Computed values

crystal & symmetry & case & observed & theory & remark & result \\
\hline
anti-NiAs-type NbN & - & -1% [0001] uniaxial strain & - & PBE & without LO-TO splitting & highest-frequency Γ mode without LO–TO splitting 650 cm⁻¹ \\
Ga$_{3}$Al$_{3}$P$_{4}$As$_{2}$ & Pmm2, orthorhombic & - & - & r2SCAN & - & orientationally averaged effective hole mass (harmonic average) 0.257 m₀ \\
InGaPAs & R3m & +1.2% biaxial strain in the (0001) plane & - & r2SCAN & - & energy relative to the unstrained structure 3.288 meV per atom; mean in-plane normal stress in the tension-positive convention 1.767 GPa \\
Al$_{2}$InGaO$_{6}$ & P$\bar{3}$m1, trigonal & - & - & SevenNet-l3i5 (machine-learned potential) & - & elastic modulus C$_{44}$ 109.9 GPa; ν (Hill average) 0.304; speed of sound (longitudinal, polycrystalline) 7.627 km s⁻¹; aggregate shear-wave velocity V$_{S}$ 4.048 km s⁻¹; θ$_{D}$ from elastic constants 613.7 K \\
CdHgSTe & P3m1, trigonal & +0.5% [0001] uniaxial strain & - & PBE & without LO-TO splitting & highest-frequency Γ mode without LO–TO splitting 240 cm⁻¹ \\
PdPt$_{2}$Si$_{3}$ & P4mm, tetragonal & at the lattice parameters of PdNi$_{2}$Si$_{3}$ & - & LDA & doubtful & DOS near E$_{F}$ (about ±0.4 eV) 0.142 states/eV per atom \\
Au$_{5}$CuSn$_{6}$ & P$\bar{3}$m1, trigonal & under biaxial strain of +0.8% in the (0001) plane & - & PBE+D3 & - & DOS near E$_{F}$ (about ±0.4 eV) 0.340 states/eV per atom \\
ordered AlTe$_{0.5}$S$_{0.5}$ & Fmmm, orthorhombic & - & - & PBEsol & - & volume 23.6 A^3/atom \\
ZnGeN$_{2}$ & R3m, rhombohedral & - & ZnGeN2 (Pna21): highest zone-centre phonon = 785.9 cm⁻¹ (single crystal, polarized micro-Raman) & PBE & without LO-TO splitting & highest-frequency Γ mode without LO–TO splitting 741 cm⁻¹ \\
Ga2TeSe & P3m1 & - & - & MACE-MPA-0+D3(BJ) (machine-learned potential) & - & volume 26.9 A^3/atom \\
PtPdGeSi & P2$_{1}$, monoclinic & - & - & r2SCAN & - & DOS near E$_{F}$ (about ±0.2 eV) 0.249 states/eV per atom \\
TaPt3S6Se2 & P2/m & +2% biaxial strain in the (100) plane & - & optB88-vdW & doubtful: the average over energy may be far from the value at the Fermi level itself, and can even change the other way & DOS near E$_{F}$ (about ±0.4 eV) 0.341 states/eV per atom \\
GeSi$_{2}$C$_{3}$ & P3m1, trigonal & - & - & PBE & - & DOS near E$_{F}$ (about ±0.2 eV) 0.218 states/eV per atom \\
LiNb$_{2}$O$_{5}$ & Cmmm, orthorhombic & +1.5% [010] uniaxial strain & - & PBEsol & - & DOS near E$_{F}$ (about ±0.2 eV) 0.213 states/eV per atom; energy relative to the unstrained structure 2.225 meV per atom; axial stress under uniaxial loading (tensile positive) 3.837 GPa \\
YInN2 & P4/mmm & on the lattice of YScN2 & - & PET-OMat-S (machine-learned potential) & - & bulk modulus B$_{0}$ 187 GPa \\
Sn$_{7}$Si$_{5}$ & P3m1, trigonal & - & - & SevenNet-l3i5 (machine-learned potential) & - & volume 28.9 A^3/atom \\